DFT results

In experiments on PbS (Fm-3m), the band gap is 0.41 eV (powder, diffuse reflectance). According to DFT-PBE, B1 PbS has a calculated band gap of 0.50 eV.
At the PBE+D3(BJ) level, Ba2AgO6I (Fm-3m) (at 3 GPa) shows a calculated band gap of 0.00 eV.